First-principles data

Q: What does PBEsol+D3(BJ) give for tetragonal ordered AlP₀.₅As₀.₅ (space group P-4m2, no. 115) (at 1 GPa)?
A: The calculated smallest direct gap is 1.266 eV.

Task: estimate the AM05 result for Cr3Si-type AlMo₃.
Answer: volume 14.9 Å³/atom

Q: What does SCAN give for monoclinic SnPb₄BaS₆ (space group C2/m, no. 12)?
A: The calculated band gap is 1.03 eV.

When unstrained MgAl2O4 (Fd-3m) is measured, the volume is 9.42 Å³/atom (diffraction).
Task: estimate the r²SCAN result for MgAl2O4 (space group Cmcm) (+0.5% uniaxial strain along [001]).
Answer: volume 8.5 Å³/atom

Task: estimate the GLLB-SC result for tetragonal ZnHgCd₂S₄ (space group P-4m2, no. 115).
Answer: electron effective mass 0.15 m_e

Q: What does PBE0 give for Sc2InGaN4 (space group Pm) (on the lattice of Sc2InAlN4)?
A: The calculated smallest direct gap is 3.573 eV.

Task: estimate the BLYP result for tetragonal ZnAgPd₂ (space group P4/mmm, no. 123).
Answer: formation energy -0.38 eV/atom

Q: What does GGA-PBEsol give for cubic Pt₃Ir (space group Pm-3m, no. 221)?
A: The density of states within about 0.2 eV of the Fermi level is 1.489 states/eV per atom, the Drude plasma energy (mean over directions) is 8.320 eV and the resistivity times mean free path, ρλ (mean over directions) is 3.961 10⁻¹⁶ Ω m².

Q: What does LDA+SOC give for orthorhombic Rh₂Re (space group Immm, no. 71)?
A: The density of states within about 0.2 eV of the Fermi level is 0.904 states/eV per atom and the mean Fermi velocity is 4.399 10⁵ m/s.

Q: What does r²SCAN give for tetragonal In₂NaRbSi₂ (space group P4mm, no. 99) (on the lattice of KNaIn2Si2)?
A: The mean distance to the nearest neighbour is 2.974 Å and the mean distance from the Rb site to its 13 nearest neighbours is 3.661 Å.

Task: estimate the GGA-PBEsol result for rhombohedral RhCdF₆ (space group R-3, no. 148).
Answer: magnetic moment 0.12 μB/atom

Q: What does r²SCAN give for cubic Cd₂AuHf (space group F-43m, no. 216)?
A: The volume is 19.4 Å³/atom.

Q: What does r²SCAN give for tetragonal ordered InP₀.₈Sb₀.₂ (space group I-4, no. 82)?
A: The lowest optical phonon at the zone centre (negative if imaginary) is 64.07 cm⁻¹.

Q: What does r2SCANh give for orthorhombic KO₂Cl (space group Cmcm, no. 63)?
A: The calculated band gap is 3.62 eV.

Q: What does GGA-PBEsol give for trigonal Cd₇MgSSe₇ (space group P3m1, no. 156) (-1.5% biaxial strain in the (0001) plane, other dimensions held)?
A: The energy relative to the unstrained cell is 4.693 meV/atom and the mean in-plane stress, positive in tension is -1.882 GPa.

Task: estimate the GGA-PBEsol result for orthorhombic AlB₂N₃ (space group Cmc2₁, no. 36) (at 4 GPa) (remark: without LO-TO splitting).
Answer: highest zone-center phonon 1121 cm-1

Q: What does PET-OMAD-S (machine-learned potential) give for monoclinic VTa₂HfC₂ (space group Pm, no. 6) (remark: doubtful: the cell is unstable against strain in DFT)?
A: The shear modulus (Hill average) is 87.86 GPa, the Young's modulus (Hill average) is 229.5 GPa, the Poisson's ratio (Hill average) is 0.306, the longitudinal speed of sound in a polycrystal is 4.975 km/s, the transverse speed of sound in a polycrystal is 2.631 km/s and the elastic Debye temperature is 368.5 K.

Task: estimate the WC result for tetragonal VSiW (space group I4mm, no. 107).
Answer: density of states within about 0.2 eV of the Fermi level 0.844 states/eV per atom and mean Fermi velocity 3.643 10⁵ m/s

Task: estimate the HSE result for hexagonal Cu₆MoTi₂ (space group P6/mmm, no. 191) (remark: doubtful: it includes the strain energy of another functional's geometry).
Answer: formation energy 0.07 eV/atom

Q: What does HSE give for monoclinic Ag₂PtNiO₄ (space group P2/m, no. 10) (-1.5% uniaxial strain along [010])?
A: The lowest optical phonon at the zone centre (negative if imaginary) is 24.33 cm⁻¹.

Q: What does GGA-PBEsol give for tetragonal Mo₂MgSi₂ (space group P4/mbm, no. 127)?
A: The bulk modulus is 183 GPa.

Q: What does GGA-PBEsol give for orthorhombic PtPdMg₂Sr₂Si₄ (space group C222, no. 21)?
A: The volume is 19.1 Å³/atom.

Task: estimate the GGA-PBEsol result for CrAu4 (space group I4/m) (remark: not the ground state).
Answer: formation energy 0.06 eV/atom

Task: estimate the SCAN+rVV10 result for cubic MnCrNb₂ (space group Fm-3m, no. 225).
Answer: density of states within about 0.2 eV of the Fermi level 0.817 states/eV per atom and mean Fermi velocity 4.145 10⁵ m/s

As measured, unstrained CaO (Fm-3m) has a highest zone-centre phonon of 295 cm⁻¹ (infrared dielectric response).
Task: estimate the LDA result for rock-salt CaO (space group Fm-3m) (-1.6% biaxial strain in the (111) plane) (remark: without LO-TO splitting).
Answer: highest zone-center phonon 311 cm-1

Q: What does r²SCAN give for CaSi2 (space group P4332)?
A: The bulk modulus is 69 GPa.

When unstrained InSe (γ (3R), R3m) is measured, the highest zone-centre phonon is 225 cm⁻¹ (single crystal, A1 nonpolar mode, Raman scattering).
Q: What does vdW-DF2 give for γ-InSe (space group R3m, no. 160) (+1.12% shear strain between [1-100] and [11-20]) (remark: without LO-TO splitting)?
A: The highest zone-center phonon is 195 cm-1.

Q: What does rVV10 give for SrSb2O4 (space group C2/m)?
A: The bulk modulus is 28 GPa.

Q: What does DSH give for tetragonal RbNaS (space group P4₂/mmc, no. 131)?
A: The calculated band gap is 3.68 eV.

Q: What does PET-OMat-S (machine-learned potential) give for Ni2CuGa (space group P4/mmm) (+2.25% shear strain between [110] and [001]) (remark: without LO-TO splitting)?
A: The highest zone-center phonon is 271 cm-1.

Task: estimate the rVV10 result for trigonal PtTi₂S₃Se₃ (space group P3m1, no. 156).
Answer: formation energy -0.96 eV/atom

Task: estimate the r²SCAN result for orthorhombic TaHf₂N (space group Cmmm, no. 65).
Answer: volume 16.2 Å³/atom